Calculated properties

Crystal & Symmetry & System & measured & Method & Remark & Result \\
\hline
Au$_{5}$In$_{2}$Sn$_{2}$ & #164 & P = 2 GPa & - & hybrid DFT (HSE06) & doubtful & density of states within about 0.2 eV of the Fermi level 0.294 states/eV per atom \\
Ta$_{5}$V$_{2}$ & #166 & - & - & WC & - & density of states within about 0.2 eV of the Fermi level 1.483 states/eV per atom \\
TiCuPtAl & #216 & - & - & r2SCAN+rVV10 & - & density of states within about 0.2 eV of the Fermi level 0.366 states/eV per atom; mean Fermi velocity 2.719 10⁵ m/s \\
fcc neptunium dihydride & - & biaxially strained by +2.4% in the (001) plane, cell otherwise fixed & - & r2SCAN+SOC & not the ground state & density of states within about 0.2 eV of the Fermi level 1.027 states/eV per atom; largest spin moment on one atom 3.392 μB; largest orbital moment on one atom, in size 1.570 μB \\
Al3N2As & I-4m2 & +0.75% biaxial strain in the (001) plane & - & DFT (LDA) & - & density of states within about 0.2 eV of the Fermi level 0.063 states/eV per atom \\
nickel digermanide & #12 & - & - & SG4 & - & density of states within about 0.2 eV of the Fermi level 0.335 states/eV per atom \\
MoInO$_{2}$ & #166 & - & - & rSCAN & - & density of states within about 0.2 eV of the Fermi level 0.441 states/eV per atom; mean Fermi velocity 5.875 10⁵ m/s \\
Ta$_{3}$B$_{2}$ & #127 & -4.5% biaxial strain parallel to (110) & - & DFT-PBEsol & - & density of states within about 0.2 eV of the Fermi level 0.275 states/eV per atom; energy relative to the unstrained cell 97.09 meV/atom; mean in-plane stress, positive in tension -29.71 GPa \\
W5Cu & C2/m & - & - & DFT-PBEsol & - & density of states within about 0.2 eV of the Fermi level 0.633 states/eV per atom \\
TbPtC2 & Amm2 & -2% uniaxial strain along [100] & - & DFT-PBEsol & - & density of states within about 0.2 eV of the Fermi level 1.875 states/eV per atom; mean Fermi velocity 0.716 10⁵ m/s; spin polarisation near the Fermi level -90.10 %; largest spin moment on one atom 5.739 μB; energy relative to the unstrained cell 2.424 meV/atom; uniaxial stress, positive in tension -3.130 GPa \\
trimanganese silicide & #225 & -0.5% biaxial strain parallel to (001) & unstrained Mn3Si (Fm-3m): ordered moment = 1.72 μB (single crystal, for Mn, single-crystal neutron diffraction) & MS-PBEl & - & density of states within about 0.2 eV of the Fermi level 0.469 states/eV per atom; mean Fermi velocity 2.754 10⁵ m/s; spin polarisation near the Fermi level -84.57 %; largest spin moment on one atom 1.409 μB \\
RhNi3Cu3Al & R3m & - & - & DFT-PBEsol & - & density of states within about 0.2 eV of the Fermi level 0.799 states/eV per atom \\
LaMnGe & P4/nmm & +2% uniaxial strain along [001], other dimensions held & unstrained LaMnGe (P4/nmm): ordered moment = 2.41 μB (for Mn, 280 K, neutron powder diffraction) & DFT-PBEsol & - & density of states within about 0.2 eV of the Fermi level 0.798 states/eV per atom; spin polarisation near the Fermi level -70.91 %; largest spin moment on one atom 2.022 μB; magnetocrystalline anisotropy (positive for an easy axis) 0.210 meV/atom; magnetocrystalline anisotropy per volume (positive for an easy axis) 1.614 MJ/m³; orbital moment of the most magnetic element 0.015 μB \\
Co$_{3}$Ni & #194 & P = 8 GPa & - & MS0 & - & density of states within about 0.2 eV of the Fermi level 0.497 states/eV per atom; spin polarisation near the Fermi level -42.44 %; largest spin moment on one atom 1.804 μB \\
YCuSi & #129 & - & - & DFT (r2SCAN) & - & density of states within about 0.2 eV of the Fermi level 0.327 states/eV per atom \\
MgZnPt$_{6}$ & #225 & biaxially strained by -2.4% in the (111) plane, cell otherwise fixed & - & HISS & - & density of states within about 0.2 eV of the Fermi level 0.560 states/eV per atom; energy relative to the unstrained cell 31.43 meV/atom; mean in-plane stress, positive in tension -15.53 GPa \\
HfIrSn & #216 & - & - & hybrid DFT (HSE06) & - & density of states within about 0.2 eV of the Fermi level 0.951 states/eV per atom; mean Fermi velocity 3.569 10⁵ m/s \\
Al$_{4}$NP$_{2}$Sb & #38 & +3% shear, axes [010] and [001] & - & hybrid DFT (HSE06) & - & density of states within about 0.2 eV of the Fermi level 0.076 states/eV per atom \\
VFeNi$_{2}$ & #123 & +1% biaxial strain parallel to (001) & - & LDA (VWN) & doubtful & density of states within about 0.2 eV of the Fermi level 0.875 states/eV per atom; mean Fermi velocity 1.838 10⁵ m/s; spin polarisation near the Fermi level -78.51 %; largest spin moment on one atom 1.290 μB \\
FeCo$_{8}$ & #139 & - & - & hybrid DFT (HSE06) & - & density of states within about 0.2 eV of the Fermi level 0.269 states/eV per atom; spin polarisation near the Fermi level -29.24 %; largest spin moment on one atom 3.265 μB \\
MnCoNbSi2 & I-4m2, no. 119 & in the MnCoZrSi2 lattice & - & SOGGA & - & density of states within about 0.2 eV of the Fermi level 0.989 states/eV per atom; spin polarisation near the Fermi level -47.74 %; largest spin moment on one atom 1.467 μB \\
CuAsSe$_{4}$ & #12 & +5.4% shear, axes [100] and [010] & - & DFT-PBEsol & - & density of states within about 0.2 eV of the Fermi level 0.522 states/eV per atom; energy relative to the unstrained cell 2.616 meV/atom; shear stress 0.811 GPa \\
Mo$_{3}$Co$_{3}$Pt$_{2}$ & #25 & - & - & DFT-PBEsol & - & density of states within about 0.2 eV of the Fermi level 1.006 states/eV per atom; spin polarisation near the Fermi level -32.58 %; largest spin moment on one atom 1.690 μB \\
Fe$_{6}$CoPt$_{2}$Rh & #99 & - & - & DFT-PBEsol & - & density of states within about 0.2 eV of the Fermi level 0.970 states/eV per atom; spin polarisation near the Fermi level -15.65 %; largest spin moment on one atom 2.932 μB \\
Sc3ZrNi2 & P4/mmm & - & - & WC & - & density of states within about 0.2 eV of the Fermi level 1.105 states/eV per atom \\
Y$_{3}$Pd$_{2}$Cd & #123 & - & - & WC & - & density of states within about 0.2 eV of the Fermi level 0.679 states/eV per atom \\
TiZnGa & #194 & - & - & r2SCAN+D3(BJ) & - & density of states within about 0.2 eV of the Fermi level 0.361 states/eV per atom \\
La$_{2}$Pt$_{4}$InPb$_{3}$ & #115 & - & - & DFT (r2SCAN) & - & density of states within about 0.2 eV of the Fermi level 0.525 states/eV per atom \\
InAuSb & F-43m & - & - & MS2 & - & density of states within about 0.2 eV of the Fermi level 0.545 states/eV per atom; mean Fermi velocity 8.086 10⁵ m/s \\
omega-titanium & - & - & - & HSEsol & - & density of states within about 0.2 eV of the Fermi level 0.483 states/eV per atom; mean Fermi velocity 2.444 10⁵ m/s \\
SrGeZnSb$_{2}$ & #36 & - & - & DFT-PBEsol & - & density of states within about 0.2 eV of the Fermi level 0.137 states/eV per atom \\
Hf$_{4}$Mn & #87 & same cell size and shape as Ta$_{4}$Mn & - & DFT-PBEsol & - & density of states within about 0.2 eV of the Fermi level 0.918 states/eV per atom; shear modulus (Hill average) 72.38 GPa; Young's modulus (Hill average) 194.6 GPa; elastic constant C11 308.0 GPa; elastic constant C12 163.3 GPa; elastic constant C13 150.9 GPa \\